Calculated properties

When Mg2PbHgTe4 [P3m1] is calculated with PBEsol, the mean atomic volume is 36.5 Å3/atom.
When Cd3HgSe2STe [Cm] is calculated with SG4, the mean atomic volume is 28.9 Å3/atom.
When ZnNi2Sc3 [P4/mmm] (-2.4% biaxial strain in the (100) plane) is calculated with BLYP, the mean atomic volume is 16.7 Å3/atom.
We ran PBEsol on ilmenite-type SnZnO3 (+3% biaxial strain in the (0001) plane) and found that its mean atomic volume is 11.8 Å3/atom.
When HgPb3STe3 [Pm] is calculated with PET-OMAD-S (machine-learned potential), the mean atomic volume is 36.5 Å3/atom.
Experimentally, unstrained Rh3V (Pm-3m) has a volume of 13.66 Å³/atom (diffraction). We ran MACE-MPA-0 (machine-learned potential) on Rh3V [Pm-3m] (+0.75% uniaxial strain along [111]) and found that its mean atomic volume is 14.0 Å3/atom.
We ran MACE-MPA-0 (machine-learned potential) on RhV4 [C2/m] and found that its mean atomic volume is 13.6 Å3/atom.
When Bi2CaBa2 [P-3m1] is calculated with PET-OMAD-S (machine-learned potential), the mean atomic volume is 41.7 Å3/atom.
We ran SevenNet-l3i5 (machine-learned potential) on LaYCN2O2 [P3m1] and found that its mean atomic volume is 15.5 Å3/atom.
We ran PET-OMat-S (machine-learned potential) on Mo2NbHf [Pm] and found that its mean atomic volume is 17.6 Å3/atom.
We ran PBEsol on SnGe5C2 [R3m] (-0.75% biaxial strain in the (0001) plane) and found that its mean atomic volume is 18.4 Å3/atom.
When AgRhCa2N [P4/mmm] is calculated with LDA, the mean atomic volume is 17.9 Å3/atom.
We ran optB88-vdW on ordered Cd0.4Zn0.6S0.6Se0.4 [Imm2] (+3% biaxial strain in the (010) plane) and found that its mean atomic volume is 24.5 Å3/atom.
We ran r2SCAN on ordered In0.5Ga0.25Al0.25Se [C2] (+3% biaxial strain in the (001) plane) and found that its mean atomic volume is 28.5 Å3/atom.
We ran PBEsol on YLaO4 [Cm] and found that its mean atomic volume is 13.8 Å3/atom.
When Zn3TeN4 [I-42m] is calculated with PBEsol, the mean atomic volume is 12.5 Å3/atom.
We ran PBEsol+D3(BJ) on Cu2In3 [P-3m1] and found that its mean atomic volume is 18.0 Å3/atom.
We ran HISS+SOC on Au5Ta [C2/m] (at 6 GPa) and found that its mean atomic volume is 16.7 Å3/atom.
We ran r2SCAN on Cu2ZnY3 [P4/mmm] and found that its mean atomic volume is 21.4 Å3/atom.
Experiment gives AlAs (F-43m) a volume of 22.67 Å³/atom (diffraction). When rock-salt AlAs [Fm-3m] is calculated with PBEsol, the mean atomic volume is 18.0 Å3/atom.
We ran r2SCAN+SOC on CuInMg [P4/nmm] and found that its mean atomic volume is 18.8 Å3/atom.
We ran SG4 on YLaO2H2 [P-4m2] (1 + 1 superlattice) and found that its mean atomic volume is 13.3 Å3/atom.
We ran HISS on Cd2BaSb [P4mm] and found that its mean atomic volume is 33.1 Å3/atom.
When Rb2Ca2SbBi [P4mm] (-1.5% uniaxial strain along [100]) is calculated with SevenNet-0 (machine-learned potential), the mean atomic volume is 43.2 Å3/atom.